DFT (PBEsol) predicts that trigonal InK₃Nb₂O₈ (space group P3̄m1) has an elastic Debye temperature of 330.5 K.
LAK predicts that HfTa2C3 (space group P-3m1) (remark: doubtful: it includes the strain energy of another functional's geometry) has an energy of formation of -0.6 eV per atom.
HSE06 hybrid DFT predicts that monoclinic CdCu₂S₃SiTe (space group Cm) has a mean distance from S to its 4 nearest neighbours of 2.360 Å and a mean distance from Te to its 4 nearest neighbours of 2.609 Å.
HSE06 hybrid DFT gives tetragonal Cr₃Sb₈W (space group P422) ((110) in-plane biaxial strain of -2.4%) a calculated band gap of 0.0 eV.
DFT (PBEsol) predicts that trigonal Cl₂HRb₃ (space group P3̄m1) has an elastic constant C33 of 22.41 GPa, an elastic constant C44 of 11.18 GPa, a Poisson's ratio (Hill average) of 0.266, a longitudinal speed of sound in a polycrystal of 2.961 km/s, a transverse speed of sound in a polycrystal of 1.672 km/s and an elastic Debye temperature of 173.9 K.
GW (G0W0 from PBE) gives rhombohedral Ag₂Cl₆PbSr (space group R3̄) (under an applied pressure of 3 GPa) a calculated smallest direct gap of 4.998 eV.
DFT-LDA gives monoclinic BiSbSeTe₂ (space group P2/m) (+0.75% axial strain in the [010] direction) an energy relative to the unstrained cell of 0.294 meV/atom and a uniaxial stress, positive in tension of 0.428 GPa.
r2SCAN+D3(BJ) gives monoclinic Cl₃IPt (space group C2/m) (+2.4% equibiaxial strain in (001), other strain components zero) (remark: doubtful; without LO-TO splitting) a top optical phonon of 326 cm⁻¹.
r2SCAN meta-GGA predicts that hexagonal Ag₂Li₃Lu₃Zn (space group P6̄) has a calculated band gap of 0.0 eV.
DFT-LDA gives tetragonal P₃SiTa₂ (space group P4̄m2) (constrained to the Hf₂SiP₃ lattice) a density of states within about 0.2 eV of the Fermi level of 0.305 states/eV per atom.
DFT (PBEsol) predicts that tetragonal Ni₂RhZn₃ (space group P4/mmm) has an elastic constant C33 of 246.6 GPa, an elastic constant C44 of 116.7 GPa, a Drude plasma energy (mean over directions) of 4.821 eV, a Drude plasma energy (in the basal plane) of 5.095 eV, a Drude plasma energy (along c) of 4.220 eV and a resistivity times mean free path, ρλ (mean over directions) of 12.70 10⁻¹⁶ Ω m².
DFT (PBEsol) predicts that tetragonal Ga₂Pd₄ScZn (space group P4/mmm) (remark: without LO-TO splitting) has a top optical phonon of 261 cm⁻¹.
r2SCAN+rVV10 gives tetragonal CuMnZn₆ (space group P4/mmm) ((001) in-plane biaxial strain of -2%) a net moment of 0.4 μB per atom.
DFT (PBEsol) gives orthorhombic Rh₂Ru (space group Immm) a Poisson's ratio (Hill average) of 0.239, a longitudinal speed of sound in a polycrystal of 6.764 km/s, a transverse speed of sound in a polycrystal of 3.961 km/s and an elastic Debye temperature of 550.0 K.
CHGNet 0.3.0+D3(BJ) (machine-learned potential) gives trigonal CdI₆Pb₂ (space group P3̄1m) (under an applied pressure of 1.5 GPa) (remark: doubtful: it relaxed to a cell whose proportions differ from the given one's by over 8%; without LO-TO splitting) a top optical phonon of 117 cm⁻¹.
r2SCAN meta-GGA predicts that AgBiSF2 (space group Cmcm) (remark: doubtful: two programs disagree under PBEsol) has a lattice constant b of 14.04 Å.
r2SCAN meta-GGA gives triclinic Ge₃S₈Sn (space group P1) an energy of formation of -0.3 eV per atom.
DFT (PBEsol) gives orthorhombic AsCaP₃Pd₂ (space group Imm2) ((001) in-plane biaxial strain of -1.2%) a lowest optical phonon at the zone centre (negative if imaginary) of 46.68 cm⁻¹.
DFT (PBEsol) gives trigonal BaSn₂SrZn₂ (space group P3̄m1) an elastic constant C33 of 43.00 GPa, an elastic constant C44 of 29.87 GPa, a Drude plasma energy (mean over directions) of 1.584 eV, a Drude plasma energy (in the basal plane) of 1.850 eV, a resistivity times mean free path, ρλ (mean over directions) of 77.89 10⁻¹⁶ Ω m² and a resistivity times mean free path, ρλ (in the basal plane) of 59.26 10⁻¹⁶ Ω m².
Experimentally, In2O3 (R-3c) has a volume of 12.61 Å³/atom (diffraction). DFT-LDA gives monoclinic In₂O₃ (space group C2/m) a volume of 13 Å³ per atom.
DFT (PBEsol) predicts that VMoP2 (space group P-3m1) has a resistivity at 300 K of 19 μΩ cm.
r2SCAN+SOC gives tetragonal CdZr₄ (space group I4/mmm) a density of states within about 0.2 eV of the Fermi level of 0.937 states/eV per atom.
DFT (PBEsol) predicts that BeZnPb2Sb2As2 (space group P1) has an energy of formation of 0.1 eV per atom.
DFT (PBEsol) gives Cu3As (space group Pm-3m) a lowest optical phonon at the zone centre (negative if imaginary) of -108.1 cm⁻¹.